Calculated properties

According to r2SCAN+rVV10, PtSe4Ti (P2/m) has a formation energy of -0.80 eV atom⁻¹.
According to r2SCAN+U, the (001) facet of MgMnO6Si2 (C2/c) (outermost layer O, subsurface O and SiO) has an empty surface state depth below E_C of 0.64 eV and a tensile surface stress τ averaged over in-plane directions of 3.0 N/m.
According to r2SCAN+U, the (10-11) facet of NiO6PtSr3 (R-3c) (outermost layer O, subsurface SrNi, from the bulk band edges) has an ionization energy of 4.20 eV.
According to DFT (r2SCAN), double perovskite Ba2NaO6Os has a magnetic moment per atom of 0.10 μB/atom. As measured, it has a saturation moment per atom of 0.02 μB (magnetization).